Computed values

Crystal	Symmetry	System	experimental value	Functional	Remark	Result
CdI2-type silicon disulfide	-	-	-	hybrid DFT (HSE06)	-	theoretical largest spacing between adjacent energy levels near the Fermi level 2.232 eV; theoretical gap between the highest occupied and lowest unoccupied levels 2.232 eV
GeFCl	P1	Ge_{i}[0], supercell size: 36 atoms	-	DFT (LDA)	-	theoretical largest spacing between adjacent energy levels near the Fermi level 1.537 eV; theoretical gap between the highest occupied and lowest unoccupied levels 1.537 eV
Ba5Ta4O15	P-3m1	Sn substituting for Ta (3-fold site), 1 in 4	undoped Ba5Ta4O15 (layered perovskite type, P-3m1): band gap = 3.9 eV (powder)	DD-r2SCANH	-	theoretical largest spacing between adjacent energy levels near the Fermi level 2.805 eV; theoretical gap between the highest occupied and lowest unoccupied levels 0.000 eV; net μ_spin per cell 1 μ_B; largest single-site spin moment (m_max) 0.325 μ_B
ordered In0.5Ga0.5P0.5Sb0.5	P3m1	-	-	hybrid DFT (HSE06)	-	theoretical largest spacing between adjacent energy levels near the Fermi level 0.569 eV; theoretical gap between the highest occupied and lowest unoccupied levels 0.569 eV
M'-LuTaO4	P2/c	Hf substituting for Lu, 1 in 4	-	DD-r2SCANH	-	theoretical largest spacing between adjacent energy levels near the Fermi level 4.089 eV; theoretical gap between the highest occupied and lowest unoccupied levels 2.070 eV; net μ_spin per cell 1 μ_B
Ge7S2Se4Te	Cm	Te_{S}[0] (site 1 of 2), supercell size: 42 atoms	-	rev-vdW-DF2	-	theoretical largest spacing between adjacent energy levels near the Fermi level 0.254 eV; theoretical gap between the highest occupied and lowest unoccupied levels 0.254 eV
cubic CaSiO3 perovskite	Pm-3m	-	-	PBE0-1/3	-	theoretical largest spacing between adjacent energy levels near the Fermi level 7.404 eV; theoretical gap between the highest occupied and lowest unoccupied levels 7.404 eV
mullite-type Fe4Bi2O9	-	-	optical gap = 2.13 eV (mullite-type, powder, direct transition, calcined above 873 K, diffuse reflectance), ordered moment = 3.52 μB (single crystal, for Fe, 15 K, single-crystal neutron diffraction)	HSE12s	not the ground state	theoretical largest spacing between adjacent energy levels near the Fermi level 3.891 eV; theoretical gap between the highest occupied and lowest unoccupied levels 3.891 eV; largest single-site spin moment (m_max) 4.285 μ_B
Ba2Si (dibarium silicide)	Pnma	P_{Si}, 1/8 substitution	-	hybrid DFT (HSE06)	-	theoretical largest spacing between adjacent energy levels near the Fermi level 0.358 eV; theoretical gap between the highest occupied and lowest unoccupied levels 0.000 eV
Ge9Si7	R3m	-	-	revPBE0	-	theoretical largest spacing between adjacent energy levels near the Fermi level 1.585 eV; theoretical gap between the highest occupied and lowest unoccupied levels 1.585 eV
Sc6TeO12	R-3	In_{Sc}, 1/12 substitution	-	optB88-vdW	-	theoretical largest spacing between adjacent energy levels near the Fermi level 3.611 eV; theoretical gap between the highest occupied and lowest unoccupied levels 3.611 eV
β-Al2TiO5	Cmcm	Cr substituting for Al, 8.33% Cr	-	hybrid DFT (HSE06)	-	theoretical largest spacing between adjacent energy levels near the Fermi level 3.866 eV; theoretical gap between the highest occupied and lowest unoccupied levels 3.866 eV; net μ_spin per cell 3 μ_B; largest single-site spin moment (m_max) 2.534 μ_B